First-principles data

Calculations on NaCaCdSb [#216] (lattice parameters set to NaCaCdBi values) with GGA-PBEsol yield a frequency of the lowest Γ-point optical mode (negative values denote imaginary frequencies) of 62.07 cm⁻¹.
Calculations on Zr6CuGa [#200] with SevenNet-l3i5 (machine-learned potential) yield an average volume per atom of 20.4 A^3/atom.
Calculations on Al2In2PAsSb2 [Fmm2] (-1% uniaxial strain along [100]) with r²SCAN+D3(BJ) yield an average volume per atom of 27.4 A^3/atom.
With r²SCAN, we obtain for SrNiO3 [#186] a harmonic mean of the directional hole effective masses of 4.048 m_e.
With GGA-PBEsol, we obtain for ordered Mg0.4Hg0.2Zn0.4Se [#160] a harmonic mean of the directional hole effective masses of 0.257 m_e, a G_VRH of 17.58 GPa, a Young's modulus (Voigt–Reuss–Hill average) of 47.53 GPa, a C11 of 78.36 GPa and a C12 of 42.44 GPa.
Calculations on LaRu2GeP [#107] with PET-OMat-S (machine-learned potential) yield a frequency of the lowest Γ-point optical mode (negative values denote imaginary frequencies) of 105.6 cm⁻¹.
Calculations on Ga4Al2N4SbP [#8] with HISS+SOC yield an average volume per atom of 14.3 A^3/atom.
Calculations on YSc2In3 [#123] with r²SCAN yield a formation energy from the elements of -0.55 eV atom⁻¹.
As measured, unstrained HfSe2 (1T, P-3m1) has a smallest direct gap of 2.02 eV (reflectivity). Calculations on 1T-HfSe2 (uniaxially strained by -0.8% along [1-100]) with rev-vdW-DF2 yield a theoretical direct gap E_g,dir of 1.390 eV.
With HSE, we obtain for chalcopyrite In0.5Ga0.5P [#122] a formation energy from the elements of -0.42 eV atom⁻¹.
Calculations on MgInAlTe4 [#82] with PET-MAD-S 1.6 (machine-learned potential) yield a formation energy from the elements of -0.69 eV atom⁻¹.
With GGA-PBEsol, we obtain for PbGe4 [R3m] a frequency of the lowest Γ-point optical mode (negative values denote imaginary frequencies) of 25.24 cm⁻¹.
Calculations on Ag2Au2SnPbO4 [C2] with PET-MAD-S 1.6 (machine-learned potential) yield an average volume per atom of 17.3 A^3/atom.
Calculations on RbLiPdF6 [#149] with r²SCAN yield a lattice constant a of 5.204 angstrom, a lattice parameter c of 6.208 angstrom, a mass density of 3.568 g cm⁻³ and an average nearest-neighbour interatomic distance of 2.027 angstrom.
With DFT-LDA, we obtain for 1T-HfS2 [P-3m1] (-0.75% biaxial strain in the (0001) plane) an elastic strain energy of 1.517 meV atom⁻¹ and an average in-plane normal stress (+ tensile, − compressive) of -1.366 GPa.
With r²SCAN+rVV10, we obtain for PbBrI [P21/m] (-1% biaxial strain in the (100) plane) (remark: without LO-TO splitting) a top zone-centre optical mode of 125 cm⁻¹.
Calculations on ordered Hf0.5Ti0.5SiC2 [#156] with GGA-PBEsol (remark: doubtful) yield an average electronic part of the relative permittivity of 12.84 and a n_avg (long-wavelength limit, mean over directions) of 3.583.
Calculations on MgGa2Se4 [#227] with GGA-PBEsol (remark: doubtful) yield an average electronic part of the relative permittivity of 9.128 and a n_avg (long-wavelength limit, mean over directions) of 3.021.
With PET-OMat-S (machine-learned potential), we obtain for Cu2ZnPbTe4 [I-42m] (remark: metallic, and in good metals electrons carry most of the heat; the lattice part leaves out scattering by electrons, so may be too high) a frequency of the lowest Γ-point optical mode (negative values denote imaginary frequencies) of 37.13 cm⁻¹, an average lattice thermal conductivity at room temperature of 4.103 W m⁻¹ K⁻¹, a κ_L perpendicular to c at room temperature of 4.347 W m⁻¹ K⁻¹, a phonon thermal conductivity along the c-axis at room temperature of 3.616 W m⁻¹ K⁻¹ and a direction-averaged lattice contribution to the thermal conductivity at room temperature with every element isotopically pure of 4.142 W m⁻¹ K⁻¹.
With SevenNet-0+D3(BJ) (machine-learned potential), we obtain for chalcopyrite ZnSnSb2 an average volume per atom of 31.3 A^3/atom.
Calculations on TiTe3 [#123] with r²SCAN (remark: without LO-TO splitting) yield a top zone-centre optical mode of 167 cm⁻¹.
With rev-vdW-DF2, we obtain for GaBNAs [P-6m2] a formation energy from the elements of 0.12 eV atom⁻¹.
With MACE-MPA-0 (machine-learned potential), we obtain for Ti4AsN2S [#187] a formation energy from the elements of -1.45 eV atom⁻¹.
Calculations on W4Se5STe2 [P1] with r²SCAN+D3(BJ) yield a theoretical direct gap E_g,dir of 1.363 eV.